In$_4$Ga$_2$Se$_5$S, neutral missing selenium atom (site 4 of 5) in a sheet, supercell size: 36 atoms by PBEsol (remark: doubtful) → ionization energy 5.7 eV
BiTeI, Si substituting for Bi in a sheet, under +0.75% of biaxial strain in its plane, 25% Si by PBE (remark: doubtful) → ionization energy 5.1 eV
orthorhombic Sb$_2$Se$_3$ in Pnma, 2D sheet, 4 ML by LDA → ionization energy 5.2 eV; vs lab value: Sb2Se3 (orthorhombic, Pbnm setting, Pnma): ionisation energy = 5.13 eV ((100) face, XPS valence band edge and secondary electron cut-off)
(0 1 0) orthorhombic PbGeO$_4$ surface in Cmmm, slab thickness = 10.3 Å by PBE → ionization energy 7.1 eV